First-principles data

Calculations on Cd4Zn2S3Se3 [P3m1, #156] with DFT-PBE yield a computed direct band gap of 0.727 eV.
With DFT (r2SCAN), we obtain for beta-Sn3N4 (remark: doubtful) a hole effective mass (harmonic mean over directions) of 2.406 m_e.
With DFT-PBEsol, we obtain for Pd2Ni2SiGe3 [Pm, #6] (+1.5% uniaxial strain parallel to [100]) a volume of 14.2 Å3/atom.
Calculations on LiTlZn2H6 [P4/mmm, #123] (P = 5 GPa) with DFT (LDA) yield a DOS within ~0.2 eV of EF of 0.079 states/eV per atom.
Calculations on Au3Ag3Sn2 [Pmm2] with SevenNet-0 (machine-learned potential) yield a volume of 20.2 Å3/atom.
With PET-OMat-S (machine-learned potential), we obtain for CoMnO3 [R-3] (+1.5% uniaxial strain along [0001]) a volume of 10.2 Å3/atom.
Calculations on pyrophanite (MnTiO3) [R-3, #148] with r2SCAN+rVV10 yield a computed direct band gap of 1.928 eV.
With DFT (r2SCAN), we obtain for Ba2AlTaO6 [P4/mmm, #123] a computed direct band gap of 1.718 eV.
Calculations on Y3GaN4 [R-3m, #166] with MACE-MPA-0 (machine-learned potential) yield an enthalpy of formation of -1.25 eV per atom.
Calculations on TiAl [P-6m2, #187] (P = 8 GPa) with MEAM (force field) (remark: without LO-TO splitting) yield a maximum zone-center phonon frequency (no LO-TO splitting) of 475 cm⁻¹.
Calculations on In2AuCl3 [P-3m1, #164] with DFT (r2SCAN) yield an enthalpy of formation of -0.57 eV per atom.
Calculations on VBGe2 [R3m, #160] with DFT-PBE yield a magnetization M of 0.79 Bohr magnetons per atom.
Calculations on LuZrPt4 [F-43m, #216] with PET-OMat-S (machine-learned potential) yield a GH of 67.55 GPa, a polycrystalline Young's modulus (Hill) of 180.6 GPa, an elastic stiffness c11 of 260.6 GPa, an elastic stiffness c12 of 146.6 GPa and an elastic stiffness c44 of 75.65 GPa.
With WC, we obtain for rhombohedral Sb a lowest optical phonon frequency at Γ (imaginary shown as negative) of 92.02 cm⁻¹.
Calculations on Ta5W5N12 [P321, #150] with MACE-MPA-0 (machine-learned potential) yield a volume of 10.8 Å3/atom.
Calculations on SnGe9Si6 [P3m1, #156] (+1% uniaxial strain parallel to [0001]) with DFT (r2SCAN) yield a computed band gap of 0.00 eV.
Calculations on α-NaS [P-62m] (+1% uniaxial strain along [11-20]) with DFT-PBEsol yield a volume of 22.0 Å3/atom. Experimentally, unstrained NaS (R-3m) has a volume of 26.23 Å³/atom (diffraction).
Calculations on MgCdCu2O4 [P4mm, #99] with r2SCAN+rVV10 yield an enthalpy of formation of -1.16 eV per atom.
With DFT (r2SCAN), we obtain for TiO2 [Pnma, #62] a volume of 16.4 Å3/atom. As measured, TiO2 (P42/mnm) has a volume of 10.41 Å³/atom (diffraction).
Calculations on a two-dimensional crystal of SnGeBi4Se8 (+2% in-plane biaxial strain) with DFT-PBE yield an energy difference ΔE with respect to the unstrained lattice of 5.260 meV atom⁻¹ and an average in-plane stress σ2D (+ tensile, − compressive) of 1.982 N/m.
Calculations on PbCdH4 [P4/mmm, #123] with AM05 yield a volume of 12.2 Å3/atom.
Calculations on WC-type VN (+2% uniaxial strain parallel to [1-100]) with GFN1-xTB (tight binding) (remark: without LO-TO splitting) yield a maximum zone-center phonon frequency (no LO-TO splitting) of 398 cm⁻¹.
Calculations on FePt2Ni9 [Cmmm, #65] (+4.5% equibiaxial strain in (001), other strain components zero) with DFT-PBE yield a computed band gap of 0.00 eV.
With DFT (r2SCAN), we obtain for wurtzite H4NF ((0001) plane strained biaxially by -1%) (remark: doubtful) a hole effective mass (harmonic mean over directions) of 7.450 m_e.